Computed values

At the HSE06-D3(BJ)//r2SCAN+rVV10 with a ωB97M-V cluster correction level, the etch step (*Ge)(*GeH)2GeF + HF(g) + HF(g) → (*Ge)(*GeH)GeF2 + *GeH2 + HF(g) (HF breaking the Ge-Ge chain bond, with a second HF as the proton's relay) on Ge(110) with a single hydrogen atom chemisorbed on each first-layer germanium atom (simulation box with 1.36 nm² in-plane area) (remark: not checked against measurements) shows an energy change on co-adsorbing the two unreacted molecules (negative means bound) of -0.82 eV, a ΔE_rxn with reactants and products at infinite separation of 0.47 eV, a reaction energy before product desorption (relative to isolated reactants) of 0.12 eV and a desorption energy of the gas-phase product of 0.35 eV.

According to RPBE//rev-vdW-DF2, the elementary step CH2CH(CH)O* + O* → CHCH(CH)O* + OH* on Ir(211) (remark: not checked against measurements) has a reaction energy with each species adsorbed separately of -0.15 eV.

According to r2SCAN ΔSCF on r2SCAN+rVV10 geometries, a C atom (in a molecule with no bond to the surface; bonded to O and Co; one of 2 alike) of intact adsorbed CoCp(CO)2 on α-cristobalite SiO2(101) with 4.9 single silanols per nm² (coverage 0.61 per nm²) (remark: its lab check passed, but had no case like this) has an EB(C 1s) (adsorbate-free surface E_vac = 0, calibrated to one experimental line) of 293.20 eV.

According to scalar-relativistic PBE0, a single gas-phase pair of neutral Sn and W atoms (energies in the center-of-mass system, classical scattering by the repulsive branch of the lowest state identified) (remark: not checked against measurements) has a transport cross-section σtr at E = 100 eV of 5.59 Å², a transport cross-section σtr at E = 300 eV of 3.60 Å², a transport cross-section σtr at E = 1000 eV of 2.06 Å² and a transport cross-section σtr at E = 3000 eV of 1.17 Å².

At the r2SCAN level, N_O in amorphous In-Ga-Zn-O (In:Ga:Zn = 3:1:2) (charge 0, with N bonded to Ga at 1.95 Å, Zn at 1.96 Å, Zn at 2.06 Å, In at 2.22 Å) (remark: a learned potential made the glass) shows a Bader charge q_Bader of that N of -1.22 e.

According to B3LYP-D4/C-PCM, the second intermediate in the aqueous cleavage of the Ge-O bond of Ge(OH)3-OSi(OH)3 (a cluster model of SiGe's oxide) by acid hydrolysis with H3O⁺ (3 further explicit waters, etchant at 1 mol/L, associative path; at this point: adduct) has a Ge(central)–O(leaving) bond length of 2.158 Å.

At the CCSD(T)//ωB97X-D3(BJ) level, gaseous WF2(OH) (name: difluoro(hydroxo)tungsten) (remark: not checked against measurements; a ground state's spin is unsure) shows a vertical ionization potential of 8.49 eV, an IE_ad of 7.71 eV, an EA_vert of 1.09 eV and an EA_ad of 1.18 eV.

According to HSE06 on r2SCAN geometries, an In atom (neighbours O at 2.11, 2.16, 2.17, 2.18 and 2.21 Å; H at 2.00 Å; nearest metal Ga at 3.06 Å; 1.97 Å from the defect) at an O vacancy holding one H (charge 0; as H on metal; the missing O was bonded to 2 In and 1 Ga; nearest metals Ga at 1.9 Å, In at 2.0 Å, In at 2.3 Å, Ga at 3.3 Å and Zn at 3.4 Å) in amorphous multicomponent oxide with In, Ga and Zn cations in a mole ratio of 3:2:1 (remark: not checked against measurements; a learned potential made the glass; it may ionize in a larger cell; this method's Ga and In couplings were 30 to 70% too small in two measured radicals; the isotropic part lacks core polarization; this form is never the stable one in HSE06) has a ¹¹⁵In isotropic hyperfine coupling constant of 229 MHz, an A_min(¹¹⁵In) (hyperfine principal value of smallest magnitude) of 214 MHz, a middle eigenvalue of the In-115 hyperfine matrix (ordered by magnitude) of 215 MHz and a ¹¹⁵In hyperfine interaction along the principal axis of strongest coupling of 259 MHz.

According to r2SCAN+rVV10, layered hexagonal Al0.83Sc0.17N doped with 8.33 cat% Y, held flat (no applied stress, one SQS realization with cell contents Al36Sc8Y4N48) has a volume per cation site of 21.82 Å3 and an axial ratio c/a of 1.263.

At the ωB97M-V/SMD//B3LYP-D4 level, the reaction of Ge(OH)F2–OGe(OH)3 (model compound for GeO2) with HF and the H3O⁺ ion that cleaves the Ge–O linkage in water (extra explicit H2O: 3, etchant: 1 mol/L, preassociated, mechanism: associative) (remark: this method missed its lab check) shows a ΔG of the reactant complex vs. separated reactants (25 °C) of 27.9 kJ mol⁻¹, a relative free energy ΔG of the adduct IM1 at 25 °C (separated reactants taken as zero) of -9.6 kJ mol⁻¹, a Gibbs free energy of TS2 (Ge–O bond formation) relative to the separated reactants at 25 °C of 11.4 kJ mol⁻¹, a Gibbs free energy change from the separated reactants to the second intermediate, an adduct, at 25 °C of -13.7 kJ mol⁻¹, a G(INT3, adduct) − G(separated reactants) at 25 °C of -18.8 kJ mol⁻¹ and a G(TS4) − G(separated reactants) for Ge–O cleavage with H transfer at 25 °C of 12.2 kJ mol⁻¹.

According to transition-state theory on rev-vdW-DF2//r2SCAN+rVV10, the reaction Si2Cl6(g) → Si2Cl5* + Cl* (dissociative adsorption) at two bonded surface atoms (bare Si and bare Si) on otherwise H-covered Si(110) (1.25 nm² cell) (remark: r2SCAN+rVV10 missed its lab check on barriers) has a log_10 k(800 °C) for barrier crossing by the adsorbed reactant (k in s⁻¹) of 10.7 and a log_10 k(1000 °C) for barrier crossing by the adsorbed reactant (k in s⁻¹) of 10.9.

According to optB88-vdW//rev-vdW-DF2, the reaction BH3* → BH2* + H* on Ru(0001) precovered with 11.8 F per nm² (1.02 nm² cell) (remark: the same calculation in rev-vdW-DF2 missed its lab check on clean surfaces' barriers; the barrier may be too high, as the path starts above the reactants' lowest state) has an activation energy from the adsorbed reactant of 1.11 eV, a reverse barrier height, Eb,rev, from products at infinite separation on the surface of 0.61 eV and a ΔETS relative to the clean surface (gas-phase reference for both) of 2.39 eV.

At the r2SCAN+rVV10//rev-vdW-DF2 level, O adlayer on the Si-terminated C54 TiSi2(111) surface (slab area 1.36 × 10⁻¹⁴ cm² per cell) (remark: not checked against measurements; the surface itself rearranges; lies above a mixture of thinner and denser layers in rev-vdW-DF2; may be far too high, as forms that rebuild the surface were set aside) shows an integral formation energy per adsorbate at 15.4 nm⁻², referred to gaseous O2 of -4.02 eV.

According to DLPNO-CCSD(T)/CBS//B3LYP-D4 plus ωB97M-V/SMD solvation, the reaction of F⁻(aq) with the low-k SiOCH model cluster Si(CH3)(OH)2-OH that breaks the Si–O bond (3 additional explicit water molecules, 1 M etchant, associative mechanism) (remark: this method missed its lab check; the change with temperature is unreliable) has a log₁₀(k_TST/s⁻¹) per bond (80 °C, [etchant] = 1 M) of -1.7.

According to RPBE, a lone Mo adatom on an Al-doped Mo(110) surface (1/4 of top-layer sites substituted) (remark: the same calculation in r2SCAN+rVV10 missed its lab check on metal adatoms; the added element's arrangement is assumed) has an atomic adsorption energy with respect to the isolated atom (negative means binding) of -4.460 eV.

At the r2SCAN+rVV10 level, a cluster of 5 Cu atoms on the bare monoclinic ZrO2(-111) surface (unreacted on the surface) (remark: this method missed its lab check) shows an energy of the heaped or upright form less the flat-lying form of 0.58 eV.

At the r2SCAN+rVV10 level, the reaction BuCCH → C6H9* + H* (by C-H scission; BuCCH = 1-hexyne) on bare Cu(111) (0.88 nm² cell) shows a dTS(C–H) of the bond cleaved in the reaction of 1.55 Å, a lower bound on ν_imag of the transition state of 1179 cm^-1 and a zero-point correction to the activation energy measured from the separated reactants of -0.19 eV.

According to rev-vdW-DF2 with spin-orbit coupling, 3L MoSe2 (AbA/BcB/AbA) (notation starts at the bottom, capitals mark anions, charge added by symmetric dual gating, carriers thermalized at 300 K, structure kept fixed, step is the potential change from the lower vacuum to the upper, each extrapolated to the plane centered between the outermost atoms) (remark: the same calculation in r2SCAN+rVV10 missed its lab check) has a potential step ΔV at 3×10¹³ cm⁻² electron doping of 0.0 mV.

At the LAK on r2SCAN geometries level, an O atom (bonded to 3 In and 1 Zn; 3.95 Å from the defect) at interstitial H (charge -1; as a hydroxyl; nearest metals Ga at 2.4 Å, In at 2.4 Å, Zn at 2.5 Å, Zn at 2.7 Å and In at 3.1 Å) in amorphous multicomponent oxide with In, Ga and Zn cations in a mole ratio of 2:2:1 (remark: such values missed their lab check; a learned potential made the glass; metals trap two of the electrons, and in HSE06 such forms are almost never as stable as charge +1; includes a lasting rearrangement of the glass) shows a nuclear quadrupole coupling constant C_Q of ¹⁷O of -1.40 MHz.

According to rev-vdW-DF2, Co(iPr-amd) adsorbed on Si-terminated CoSi2(111) (iPr-amd: N,N'-diisopropylacetamidinate) (remark: this method missed its lab check) has an energy of formation from Co(s), CH4(g), NH3(g) and H2(g) of 4.68 eV.

At the rev-vdW-DF2 in VASP level, CsCl-type AlIr shows a ΔHf of -0.9 eV atom⁻¹. In the lab, it shows a formation enthalpy of -185.5 kJ/mol (powder, direct synthesis calorimetry).

According to HSE06, Si dangling bond back-bonded to two N and one O near the Si2N2O/Si(001) interface (3.5 Å into the amorphous Si2N2O from interface 1, total charge +1, reaction: among the atoms of Si-H + H on an anion, a step that breaks O-H and forms H-H) (remark: one path at one site in one model; the H2 is bound to the site; the end is hardly a minimum; not checked against measurements) has a product-state energy referenced to the neutral dangling bond alone, gaseous H2 and a hole at the valence band edge of Si of 0.03 eV.

At the LAK on r2SCAN geometries level, an H atom (neighbours Zn at 1.57 Å (which has 3 O), In at 2.14 Å (5 O); nearest O at 2.51 and 2.57 Å) at interstitial H (charge -1; as H on metal; nearest metals Zn at 1.6 Å, In at 2.1 Å, In at 2.9 Å, In at 3.0 Å and In at 3.1 Å) in amorphous In-Ga-Zn oxide (In:Ga:Zn = 4:2:3) (remark: such values missed their lab check, which had only other elements; a learned potential made the glass; usually not the lowest form at this charge) shows a nuclear quadrupole coupling constant C_Q of ²H of 0.071 MHz and a η (EFG) of 0.30.

At the ωB97M-V/SMD//B3LYP-D4 level, the fourth transition state in the aqueous cleavage of the Si-Si bond of SiF-Si across the dimer of a nine-atom cage cut from Si(100) and capped with H (a cluster model of silicon) by F⁻ (3 further explicit waters, etchant at 1 mol/L, associative path; at this point: H transfer) shows a net atomic charge of the silicon centre from intrinsic atomic orbitals of 1.19 e and a partial charge on the leaving silicon from intrinsic atomic orbital analysis of -0.23 e.

At the r2SCAN with HSE06 band edges level, the W_i defect in yttrium aluminum garnet (Y3Al5O12) (remark: a lower state may be missing; a further charge may be stable) shows a q_max (stable charge states) of 6 e and a lowest stable charge state q of 0.00 e.

At the HISS level, interstitial Ir in beta-Si3N4 (P63/m) (net spin 2 μB at charge +1 and 1 μB at charge 0) shows a ΔQ (+1/0) of 8.13 amu^½ Å and a max. atomic displacement, +1/0 of 0.56 Å.

According to r2SCAN, an O vacancy with 2 N in place of 2 O beside it near the interface of amorphous HfO2 on amorphous InGaZn4O7 (0.6 Å from interface 1 on the amorphous InGaZn4O7 side) (remark: one site in one model; a metastable level in HSE06; the glass itself may hold the carrier; a nearby site is lower; a lower state of another sort isn't counted; includes a wider rearrangement of the stack; an unsure charge correction; the same calculation in HSE06 missed its lab check) has a thermodynamic transition level ε(+4/+3) relative to the valence band maximum of amorphous InGaZn4O7 of 0.44 eV.

At the r2SCAN+rVV10 level, an antiparallel bilayer of HfS2 sliding from AbC AcB to AbC BaC stacking (under a vertical pressure of 8 GPa, sites lettered from the bottom, anions in capitals) (remark: not checked against measurements) shows a cell parameter a (kept at the isolated-layer value) of 3.627 Å, a change in the electrostatic potential discontinuity, top-side minus bottom-side vacuum of 3.7 mV, a switchable vertical polarization in 2D (half the absolute difference in areal dipole density between the two states) of 0.016 pC/m, a sliding energy barrier of 54.38 meV per unit cell, a sliding barrier per area ΔE/A of 4.773 meV/Å² and a maximum lateral force per unit area during interlayer sliding of 1139 MPa.

According to ωB97X-D3(BJ), gaseous BF(OH) (name: fluoro(hydroxo)boron) has a harm. freq. (mode 1/6, ascending) of 500 cm^-1, a harm. freq. (mode 2/6, ascending) of 540 cm^-1, a harm. freq. (mode 3/6, ascending) of 950 cm^-1, a harm. freq. (mode 4/6, ascending) of 1190 cm^-1, a harm. freq. (mode 5/6, ascending) of 1446 cm^-1 and a harm. freq. (mode 6/6, ascending) of 3906 cm^-1.

At the PBE0-D3(BJ)//ωB97X-D3(BJ) level, the gas-phase dissociative ionization e⁻ + GaMe2Cl → GaMe2⁺ + Cl + 2 e⁻ (remark: not checked against measurements) shows a thermodynamic threshold energy at 0 K of 10.57 eV.

At the r2SCAN+rVV10 level, the reaction SiH2Cl2(g) → SiH2Cl* + Cl* (dissociative adsorption) at the two atoms of one dimer (bare Si and bare Si) on H-precovered Si(001)-(2×1), reaction site excepted, with one C atom in the subsurface directly under the site (slab model with a 2.36 nm² lateral cell) shows a ΔE_ZPE of the intrinsic activation barrier (adsorbed state → TS) of -0.01 eV, a change in the transition-state energy on including ZPE, versus separated reactants of 0.00 eV, a zero-point energy correction to the adsorption energy before reaction of 0.01 eV and a ΔZPE of reaction (separated reactants → product) of 0.02 eV.

At the PBEsol level, KNbO3 (perovskite) ((001) film, -3% epitaxial strain, P4mm structure) (remark: not checked against measurements) shows a strain energy referenced to the fully relaxed, stress-free cell of 74.7 meV per formula unit and an in-plane stress (σxx + σyy)/2 (tensile positive) of -7.5 GPa.